Computed values

ordered Sn0.5Si0.5O2 (Cmmm, no. 65), (010) plane strained biaxially by +2.4%, remaining dimensions unchanged / rigid-ion Morse (force field) (remark: without LO-TO splitting) / highest phonon wavenumber at q = 0 (without LO–TO splitting): 886 cm⁻¹
Sn2SrAs2 (R-3m, no. 166), biaxial ε_∥ = -1.6%, (0001) plane / PBEsol / V/N: 27 Å³ per atom; vs measured: unstrained Sn2SrAs2 (R-3m): volume = 27.27 Å³/atom (diffraction)
SnGe3Si8 (P3m1), +2.4% biaxial strain in the (0001) plane, other dimensions held / PBE / calculated band gap: 0.0 eV
TiZr2HfO8 (P-42m, no. 111), uniaxially strained by -1.5% along [001] / PBEsol / calculated band gap: 3.4 eV
Ge6Si5C (P3m1, no. 156), pressurized to 20 GPa / PBEsol / volumetric strain: -15.29 %
S (P3_121, no. 152) / PET-OMat-S+D3(BJ) (machine-learned potential) / C44: 14.62 GPa / Poisson's ratio (Hill): 0.207; vs measured: S (amorphous, glassy): Poisson's ratio = 0.379 (273 K)
ordered Ti0.5Zr0.5Si2 (Amm2, no. 38) / LDA / ΔE_f: -0.7 eV per atom
CaFeSi2O6 (C2/c), -1% biaxial strain in the (100) plane / PET-OMat-S (machine-learned potential) / strain energy per atom: 1.083 meV per atom / half-trace of the in-plane stress tensor (compression negative): -1.534 GPa
TaGe2 (P6222), -4.5% biaxial strain in the (10-10) plane, other dimensions held / PBE / calculated band gap: 0.0 eV; vs measured: unstrained TaGe2 (C40, P6222): band gap = 0 eV (a metal, no gap)
AlGaInAs3 (P3m1, no. 156), at the lattice parameters of InGaAlSb3 / PBE0 (remark: doubtful: the run may have ended in a false, metastable or unconverged electronic or spin state) / calculated band gap: 0.7 eV
AgP2BiS6, 2D slab / PW91 (remark: doubtful) / ionisation energy: 6.3 eV
Cd5S2SeTe2 (I-4m2, no. 119), uniaxially strained by +2.4% along [001] / PBE / V/N: 31 Å³ per atom
NiCoRu (P2_1/m, no. 11), biaxial ε_∥ = +0.5%, (100) plane / PBEsol / magnetic moment: 0.5 Bohr magnetons per atom
Mo2W (Fmmm, no. 69), uniaxially strained by -1% along [010] / PBE / V/N: 16 Å³ per atom
Y3Ni13B2 (P6/mmm) / PBE / magnetic moment: 0.0 Bohr magnetons per atom; vs measured: Y3Ni13B2 (phase not stated): saturation moment per atom = 0.0139 μB (5 K, in 5 T, weak ferromagnetism)
PtPdSe2S2 (P21), +3% uniaxial strain along [100], other dimensions held / HSE06 / calculated smallest valence-to-conduction band gap at the same k-point: 1.648 eV
ordered AlAs0.4Sb0.6 (I-4m2, no. 119), biaxial ε_∥ = +0.5%, (001) plane / PBE+D3(BJ) (remark: without LO-TO splitting) / highest phonon wavenumber at q = 0 (without LO–TO splitting): 358 cm⁻¹
zinc-blende BP (F-43m) / PBE+D3(BJ) / V/N: 11 Å³ per atom; vs measured: volume = 11.68 Å³/atom (diffraction)
BaSrHfZrO6 (P2/m), at 4 GPa / r2SCAN / effective mass of electrons: 0.52 m₀
AlZn (R-3m, no. 166), biaxial ε_∥ = +1%, (0001) plane / PBE+D3 (remark: without LO-TO splitting) / highest phonon wavenumber at q = 0 (without LO–TO splitting): 297 cm⁻¹
ordered Sn0.25Ge0.75 (P-4m2, no. 115) / GFN1-xTB (tight binding) / C44: 32.04 GPa / Poisson's ratio (Hill): 0.328 / estimated Vickers hardness (empirical correlation): 4.048 GPa / polycrystalline longitudinal sound velocity: 4.418 km s⁻¹ / shear sound speed (polycrystalline): 2.236 km s⁻¹ / θ_D^el: 251.7 K
MgI2, sheet / HSE06 / EA: 2.4 eV
Pb4S2SeTe (Pm, no. 6) / rev-vdW-DF2 / average distance from the Pb site to its first coordination shell: 2.987 Å
2H-WSe2 (P6_3/mmc, no. 194), biaxial ε_∥ = +1%, (0001) plane / PBE+D3(BJ) / V/N: 20 Å³ per atom; vs measured: unstrained WSe2 (P63/mmc): volume = 20.26 Å³/atom (diffraction)
MgGeO3 (R32), at 4 GPa / PBE / static ε_r: 12; vs measured: MgGeO3 (Pbca) at ambient pressure: static permittivity = 6.8 (polycrystal, microwave dielectric measurement)
KLaSn2S6 (P4/mmm) / PET-OMAD-S (machine-learned potential) / V/N: 25 Å³ per atom
NaLiTa2O6 (Cmmm) / LDA / calculated smallest valence-to-conduction band gap at the same k-point: 2.705 eV
Pt3Pd3FeMn (Amm2, no. 38) / LDA / magnetic moment: 1.1 Bohr magnetons per atom
molybdenite (MoS2) (P6_3/mmc, no. 194), pressurized to 1 GPa / r2SCAN / calculated band gap: 0.9 eV
NbP (P-6m2, no. 187), biaxial ε_∥ = -0.75%, (0001) plane / MS2 / density of states within about 0.2 eV of the Fermi energy: 0.195 states/eV per atom / Fermi velocity averaged over the Fermi surface: 3.299 10⁵ m/s
VFeP2S6 (C2), +1% biaxial strain in the (001) plane / rVV10 / longest S–neighbour distance in the first coordination sphere: 2.089 Å / (001) out-of-plane strain: -0.521 %
AgCo2Sn (F-43m) / PBEsol / density of states within about 0.2 eV of the Fermi energy: 1.333 states/eV per atom / Fermi velocity averaged over the Fermi surface: 2.202 10⁵ m/s / spin polarization ratio near the Fermi energy: -72.95 % / maximum local spin moment: 1.644 μ_B